Calculated properties

Compound; Symmetry; Case; Method; Result; lab value
GeSiO4(001) slab; No. 4; 14.3 Å thick; HSE06@PBE; computed band gap 4.7 eV; -
ferroelectric orthorhombic HfO2; -; -; HSE03; computed smallest direct gap 5.868 eV; HfO2 (monoclinic, P21/c): smallest direct gap = 5.61 eV (powder, 300 K, diffuse reflectance)